Simulation summary

formula & symmetry & theory & result & measured \\
\hline
Fe3In2S2 & R-3m, rhombohedral & r2SCAN meta-GGA & Fe magnetic moment 2.53 μ_B & - \\
Mn3NiP2 & Pmc21, orthorhombic & r2SCAN meta-GGA & Ni magnetic moment 0.18 μ_B & - \\
FeCo6Rh & Amm2, orthorhombic & r2SCAN meta-GGA & Fe magnetic moment 3.03 μ_B; Rh magnetic moment 0.83 μ_B & - \\
CsLaCoCl6 & C2, monoclinic & r2SCAN+U+rVV10 & Co magnetic moment 2.69 μ_B & - \\
Cs2CeNp2Se6 & C2/m, monoclinic & r2SCAN+rVV10 & Ce magnetic moment 0.65 μ_B; Np magnetic moment 3.56 μ_B & - \\
HfZr2Fe9 & R-3m, rhombohedral & r2SCAN meta-GGA & Hf magnetic moment -0.52 μ_B; Zr magnetic moment -0.69 μ_B & - \\
C28H32Cl2MnN8O2 & P-1, triclinic & r2SCAN+rVV10 & Mn magnetic moment 4.27 μ_B & - \\
NiPt3 & Pmmm, orthorhombic & r2SCAN meta-GGA & Ni magnetic moment 1.03 μ_B & - \\
Ni(SO4)2 & C2/m, monoclinic & r2SCAN+U+rVV10 & Ni magnetic moment 0.61 μ_B & - \\
EuGdAlO4 & I4mm, tetragonal & r2SCAN meta-GGA & Eu magnetic moment -6.58 μ_B; Gd magnetic moment 6.81 μ_B & - \\
Nb3V(PO4)6 & P1, triclinic & r2SCAN+U & V magnetic moment 1.54 μ_B & - \\
Ra3Gd2MoO9 & P-3m1, trigonal & r2SCAN meta-GGA & Gd magnetic moment 6.80 μ_B & - \\
K2Cr2UTe6 & C2/m, monoclinic & r2SCAN+rVV10 & Cr magnetic moment 3.20 μ_B; U magnetic moment 2.20 μ_B & - \\
CuPt2RhO6 & Cmmm, orthorhombic & r2SCAN+U & Cu magnetic moment 0.62 μ_B; Rh magnetic moment 0.45 μ_B & - \\
La6InSn2 & P-62m, hexagonal & r2SCAN meta-GGA & In magnetic moment -0.09 μ_B; Sn magnetic moment -0.07 μ_B & - \\
MoFe14Ga & Cmmm, orthorhombic & r2SCAN meta-GGA & Mo magnetic moment -0.64 μ_B; Ga magnetic moment -0.10 μ_B & - \\
HgNpSnCl6 & P312, trigonal & r2SCAN+rVV10 & Np magnetic moment 2.90 μ_B & - \\
ordered EuI0.5Br1.5 & P63mc, hexagonal & r2SCAN+rVV10 & I magnetic moment -0.03 μ_B & - \\
NiCu4 & I4/mmm, tetragonal & r2SCAN meta-GGA & Ni magnetic moment 0.06 μ_B & - \\
CsTl2PuCl6 & P21/c & r2SCAN+U & Pu magnetic moment 4.72 μ_B & - \\
Zr5CoRu4 & P4/mmm, tetragonal & r2SCAN meta-GGA & Co magnetic moment 1.61 μ_B & - \\
MoNi14Pt & Amm2 & r2SCAN meta-GGA & Mo magnetic moment -0.08 μ_B; Pt magnetic moment 0.13 μ_B & - \\
Bi3IrO7 & Cmcm, orthorhombic & r2SCAN meta-GGA & Ir magnetic moment 0.29 μ_B & - \\
MnPd7Sb2 & I4/mmm, tetragonal & r2SCAN meta-GGA & Mn magnetic moment 4.26 μ_B & - \\
LaFeSiN & P4/nmm, tetragonal & r2SCAN meta-GGA & Fe magnetic moment 2.17 μ_B; Si magnetic moment -0.04 μ_B & - \\
Rb2UPuO6 & Fm-3m, cubic & r2SCAN meta-GGA & U magnetic moment 0.05 μ_B; Pu magnetic moment 3.55 μ_B & - \\
LaMnPN & P4/nmm & r2SCAN meta-GGA & Mn magnetic moment 1.91 μ_B; P magnetic moment -0.04 μ_B & - \\
Sr3ZnIrO6 & C2/c, monoclinic & r2SCAN meta-GGA & Ir magnetic moment 0.46 μ_B & Sr3ZnIrO6 (R-3c): ordered moment = 0.87 μB (for Ir, at 1.5 K, by neutron diffraction, on a powder) \\
K2LiMnH6 & P-3m1, trigonal & r2SCAN meta-GGA & Mn magnetic moment 1.56 μ_B & - \\
FeNbTe2 & P21/c, monoclinic & r2SCAN+rVV10 & Fe magnetic moment 2.52 μ_B; Nb magnetic moment -0.38 μ_B & - \\
K2Ni(NO3)4 & Cc, monoclinic & r2SCAN+U & Ni magnetic moment 1.70 μ_B & - \\
Cs2K3PuO6 & C2/m, monoclinic & r2SCAN+U & Pu magnetic moment 1.30 μ_B & - \\